r²SCAN+rVV10 run on TiNiGe (P-6m2), constrained to the TiIrGe lattice finished: calculated E_gap = 0.0 eV
DFT (LDA) run on NaLi2TlI4 (Cmmm) finished: calculated E_gap = 2.7 eV
PBEsol+D3(BJ) run on ordered CuGaSe0.5Te1.5 (C2), biaxial ε∥ = -3.6%, (001) plane finished: calculated E_gap = 0.3 eV
DFT (LDA) run on K2Li2ZrSe4 (C2/m) finished: calculated E_gap = 0.7 eV
DFT-HSE06 run on Cu2GeTe3 (Imm2), -1% biaxial strain in the (010) plane finished: calculated E_gap = 0.0 eV
r²SCAN+D3(BJ) run on beta-V2O5 (P21/m), -2.4% biaxial strain in the (001) plane finished: calculated E_gap = 2.0 eV [measured: unstrained V2O5 (orthorhombic layered (Pmmn)): optical gap = 2.3 eV (single crystal, 300 K, transmission EELS)]
M05-2X run on Al3PAs2 (I-4m2), biaxial ε∥ = +2%, (001) plane finished: calculated E_gap = 3.9 eV
MS-B86bl run on alpha-elemental tin (Fd-3m), pressurized to 1 GPa finished: calculated E_gap = 0.0 eV [measured: Sn (α (gray tin), Fd-3m) at ambient pressure: band gap = 0.0 eV (zero-gap)]